Computed values

1. Mn2FeCo [C2/m, No. 12], SL with (m, n) = (2, 2): MACE-MPA-0 (machine-learned potential) heat of formation 0.0 eV/atom
2. ZrTiIr4Cu2 [P4/mmm], 1 + 1 superlattice: PET-OMat-S (machine-learned potential) heat of formation -0.5 eV/atom
3. ordered Hf0.25Zr0.25Ti0.5Ge2 [Pmm2, No. 25], SL with (m, n) = (1, 1): r2SCAN DOS within ~0.4 eV of E_F 0.328 states/eV per atom
4. Ca2Al2Ga2SnGe [Cmm2], 2 + 2 superlattice: PET-OMAD-S (machine-learned potential) heat of formation -0.3 eV/atom
5. HfZrAl3 [Cc, No. 9], SL with (m, n) = (2, 2): AM05 DOS within ~0.4 eV of E_F 0.557 states/eV per atom
6. TaNi [Pmma, No. 51]: PBEsol heat of formation -0.2 eV/atom
7. Cu3Ag3Al2 [Pmm2, No. 25], SL with (m, n) = (1, 1): WC DOS within ~0.4 eV of E_F 0.312 states/eV per atom
8. Ni2Pd2Si [Cmm2, No. 35], SL with (m, n) = (2, 2): PET-OMat-S (machine-learned potential) bulk modulus B_0 163 GPa
9. MgY3Al2 [P4/mmm, No. 123]: r²SCAN+SOC DOS within ~0.4 eV of E_F 0.531 states/eV per atom
10. SrH2S2, sheet: HSE06+D3 EA 1.1 eV
11. Pu2Ir3Rh3B4 [P6/mmm, No. 191], SL with (m, n) = (1, 1): LDA (remark: doubtful: it includes the strain energy of another functional's geometry) heat of formation -0.6 eV/atom
12. ordered LaCN2Br0.5Cl0.5 [Pm, No. 6], SL with (m, n) = (1, 1): SevenNet-0 (machine-learned potential) G_VRH 26.40 GPa, modulus of elasticity (Hill average) 70.46 GPa, maximum zone-centre vibrational frequency of the computational cell 2033 cm-1, polycrystalline Poisson's ratio ν (Hill average) 0.335, speed of sound (longitudinal, polycrystalline) 4.761 km s⁻¹, shear sound speed (polycrystalline) 2.373 km s⁻¹
13. ordered YIn0.5Ga0.5CO [P3m1, No. 156], SL with (m, n) = (1, 1): MACE-MPA-0 (machine-learned potential) heat of formation -1.3 eV/atom
14. Mn2CoNi [Cmmm]: r²SCAN-L (remark: doubtful: it includes the strain energy of another functional's geometry) heat of formation 0.1 eV/atom
15. BaSrNi2Zn2Ge4 [C222]: PBEsol heat of formation -0.4 eV/atom
16. ordered Mg0.5Cd0.5Te [P-6m2, No. 187], SL with (m, n) = (4, 4): PBEsol DOS within ~0.4 eV of E_F 0.169 states/eV per atom
17. ordered TiFe2Al0.5Ga0.5 [Pmma, No. 51], SL with (m, n) = (2, 2): r2SCAN (remark: doubtful) mean atomic volume 13 A^3/atom
18. ZrNbGa [P4/nmm, No. 129]: PBEsol+DMFT largest long-lived d-shell local moment in the paramagnetic state 0.099 μB, largest equal-time local magnetic moment of any d shell 1.737 μB, ratio of the quasiparticle effective mass to the band mass 1.057
19. La4Pd4CuAg [Pmma, No. 51], SL with (m, n) = (2, 2): r2SCAN DOS within ~0.4 eV of E_F 0.690 states/eV per atom
20. Mo2SiP [P21/c, No. 14], SL with (m, n) = (2, 2): HSE06 mean atomic volume 14 A^3/atom
21. CuInSeS [I212121, No. 24], SL with (m, n) = (1, 1): r²SCAN0 theoretical E_gap 1.9 eV; vs measured: CuInSeS (alloy, I-42d): band gap 1.2 eV
22. ordered PbMgSnTe1.5Se1.5 [Pm, No. 6], SL with (m, n) = (1, 1): PET-OMat-S (machine-learned potential) mean atomic volume 30 A^3/atom
23. V4Mo2MnFe [Pmm2, No. 25]: PBEsol theoretical E_gap 0.0 eV
24. PbZnSeTe, sheet, two layers, turned 180°, Se over a hollow: LDA (VWN) theoretical E_gap 0.9 eV